At the DFT-HSE06 level, Ta2In in I4/mmm shows an atomic volume of 19.2 A^3/atom.
According to DFT-PBEsol, Ga4Al4P5As3 in Pmm2 has an atomic volume of 21.2 A^3/atom.
At the HSE06+D3 level, I3 O1 P1 in Pmn2_1, no. 31 shows an atomic volume of 40.9 A^3/atom.
At the PET-OMat-S (machine-learned potential) level, Co3 Fe2 Ga1 in C2/m, no. 12 shows an atomic volume of 11.7 A^3/atom.
According to PET-OMat-S (machine-learned potential), N3 Ti1 V1 Zr1 in P3m1, no. 156 (biaxially strained by -3% in the (11-20) plane) has an atomic volume of 9.9 A^3/atom.
According to DFT-PBEsol, La2 Ni1 O6 Sn1 in P4/mmm, no. 123 (at p = 1.5 GPa) (remark: doubtful) has an atomic volume of 12.3 A^3/atom.
According to DFT-PBEsol, Co1 Cu1 Ir1 Ti1 in F-43m, no. 216 has an atomic volume of 12.7 A^3/atom.
According to DFT-HSE06, Ba2CuSi2O7 in P-421m (at 6 GPa) has an atomic volume of 14.4 A^3/atom. As measured, Ba2CuSi2O7 (P-421m) at ambient pressure has a volume of 15.19 Å³/atom (diffraction).
At the vdW-DF2 level, Co3 Cu1 Zr8 in C222, no. 21 shows an atomic volume of 19.7 A^3/atom.
At the SevenNet-0+D3(BJ) (machine-learned potential) level, Cd1 Cl6 Ge1 in R-3, no. 148 shows an atomic volume of 23.4 A^3/atom.
According to OFR2, B2 Co3 Sm1 in P6/mmm, no. 191 (remark: doubtful) has an atomic volume of 10.7 A^3/atom. As measured, B2 Co3 Sm1 (P6/mmm) has a volume of 11.29 Å³/atom (diffraction).
According to DFT-PBEsol, Ru4IrPtNi2Al8 in Fmm2 has an atomic volume of 13.0 A^3/atom.
At the DFT-r2SCAN level, C3 Ti2 V2 in R3m, no. 160 shows an atomic volume of 10.6 A^3/atom.
At the MACE-MPA-0 (machine-learned potential) level, ordered W0.5Mo0.5PSb in Cm, no. 8 (biaxially strained by -2.4% in the (001) plane) shows an atomic volume of 17.4 A^3/atom.
According to DFT-PBEsol, As1 Bi1 La1 Lu1 in R3m, no. 160 (biaxially strained by +3% in the (0001) plane) has an atomic volume of 29.1 A^3/atom.
According to PET-OMat-S (machine-learned potential), Al6 Co5 in Immm, no. 71 (uniaxial [100] strain of +1.6%) has an atomic volume of 12.6 A^3/atom.
According to PET-OMat-S (machine-learned potential), Hf1 In4 Ir5 in P4/mmm, no. 123 has an atomic volume of 17.3 A^3/atom.
At the MACE-MPA-0 (machine-learned potential) level, Mg1 Rh1 Ru1 Zr1 in P-42m, no. 111 shows an atomic volume of 16.4 A^3/atom.
According to MACE-MPA-0 (machine-learned potential), As2 Mn1 Ni1 Sr1 in I-4m2, no. 119 (remark: doubtful: it relaxed to a cell whose proportions differ from the given one's by over 8%) has an atomic volume of 19.5 A^3/atom.
At the DFT-r2SCAN level, Ag in Im-3m shows an atomic volume of 17.4 A^3/atom. Experimentally, Ag (Fm-3m) has a volume of 17.05 Å³/atom (293 K, diffraction).
According to DFT-r2SCAN, Mg3HgSe4 in Pmm2 has an atomic volume of 27.0 A^3/atom.
At the DFT-PBEsol level, Co2 Pd2 Pt3 in C2/m, no. 12 (ferromagnetic (010) planes stacked antiferromagnetically) shows an atomic volume of 13.8 A^3/atom.
At the EAM (force field) level, Mo1 Pt12 in Im-3, no. 204 shows an atomic volume of 16.0 A^3/atom.
At the TM level, bcc columbium shows an atomic volume of 17.8 A^3/atom. As measured, Nb (Im-3m) has a volume of 18.56 Å³/atom (diffraction).